Computed values

compound & space group & experiment & functional & K0 [GPa] \\
\hline
GeTe & Pnma & GeTe (R3m): bulk modulus 36.7 GPa (resonant ultrasound spectroscopy at room temperature) & r²SCAN+rVV10 & 25 \\
GeSb2S4 & R-3m & - & r²SCAN+rVV10 & 41 \\
CsLiTi2Ir11Sb2 & P4/mmm & - & DFT (r2SCAN) & 104 \\
Bi2ZnTiMoO9 & Cm & - & r²SCAN+rVV10 & 101 \\
GeSi4As & I41/a & - & r²SCAN+D4 & 79 \\
BaCaSi & P4/nmm & - & r²SCAN+rVV10 & 33 \\
HfTiFe2 & P4/mmm & - & DFT (PBEsol) & 196 \\
La5IrAs4 & I4/m & - & r²SCAN+rVV10 & 75 \\